First-principles data

RuNbHfN3 (P312, trigonal) / PBEsol / mean density of states in a window of roughly ±0.4 eV centred on EF 0.544 states/eV per atom
AlZn2 (I4/mmm, tetragonal) / r2SCAN+rVV10 / mean density of states in a window of roughly ±0.2 eV centred on EF 0.236 states/eV per atom / mean Fermi velocity ⟨vF⟩ 14.63 10⁵ m/s
ordered Mg0.5Cd0.5Te0.5S0.5 (Pm, monoclinic) / PET-MAD-S 1.6 (machine-learned potential) / cell volume per atom 29.4 A^3/atom
Al6P5Sb (P3m1, trigonal) / MS-B86bl / electron effective mass m* 0.36 m_e
NiMoAl2 (Cmmm, orthorhombic) / PBEsol / cell volume per atom 13.3 A^3/atom
Ti5Ir3 (P4/mmm) / r2SCAN+rVV10 / mean density of states in a window of roughly ±0.2 eV centred on EF 0.579 states/eV per atom
ordered PbGe0.25Sn0.75 (P2, monoclinic) / PBEsol / cell volume per atom 36.4 A^3/atom
AlHf2C (R3m, rhombohedral) / r2SCAN (remark: without LO-TO splitting) / top zone-centre optical mode 603 cm-1
TlGaAlP3 (P3m1) / MACE-MPA-0 (machine-learned potential) / cell volume per atom 22.9 A^3/atom
Zr4Mo4Al3Ga (Amm2), -1.2% biaxial strain in the (001) plane / PBEsol / cell volume per atom 17.4 A^3/atom
ordered CuBS1.5Se0.5 (C2, monoclinic), biaxial ε∥ = +2%, (001) plane / DD-RSH-CAM / theoretical band gap 3.00 eV
BeZnSnSiAs4 (I-4) / PBEsol / electron effective mass m* 0.27 m_e
ZrBi2O5 (Cmc2_1, orthorhombic), using the Bi2TiO5 cell parameters / HSE06 / theoretical band gap 3.74 eV
Cu4MgP2 (P4_2/mnm, tetragonal), biaxial ε∥ = -0.8%, (001) plane / HSE06 / cell volume per atom 13.8 A^3/atom
PtLaN (P4_2/mmc, tetragonal) / optB88-vdW / mean density of states in a window of roughly ±0.2 eV centred on EF 0.493 states/eV per atom
Hf4AsSnN2 (P-6m2, hexagonal) / PBEsol / elastic stiffness c33 306.9 GPa / elastic stiffness c44 124.9 GPa / polycrystalline Poisson's ratio ν (Hill average) 0.268 / vL (polycrystal) 4.943 km s⁻¹ / shear sound speed (polycrystalline) 2.781 km s⁻¹ / θD from the mean sound velocity 368.4 K
ordered Cd0.4Zn0.6S (I-4m2, tetragonal) / r2SCAN / lowest ω_opt(Γ) (< 0 if imaginary) 45.56 cm-1 / orientationally averaged electronic relative permittivity εr,∞ 5.495 / long-wavelength refractive index n∞ averaged over polarisation directions 2.344 / extraordinary minus ordinary refractive index 0.018
CuCdLaCa (F-43m, cubic) / PBEsol / theoretical band gap 0.00 eV
AlNb2MoC2 (P3m1, trigonal) / PET-OMat-S (machine-learned potential) / lowest ω_opt(Γ) (< 0 if imaginary) 58.75 cm-1
Ni2AgTa (I4/mmm, tetragonal) / PBEsol (remark: without LO-TO splitting) / top zone-centre optical mode 235 cm-1
IrKSe2 (R-3m, rhombohedral) / PBEsol / lowest ω_opt(Γ) (< 0 if imaginary) 101.0 cm-1
β-gallium sesquioxide (C2/m, monoclinic), uniaxial [010] strain of +1% / r2SCAN / cell volume per atom 10.6 A^3/atom [observed: unstrained Ga2O3 (C2/m): volume 10.44 Å³/atom (273 K, diffraction)]
ordered ScOI0.75Br0.25 (Cm, monoclinic) / r2SCAN+D3(BJ)-ATM / electron effective mass m* 1.77 m_e
ordered Sc0.5In0.25Al0.25N (Cm, monoclinic) / HSE06 / theoretical band gap 2.46 eV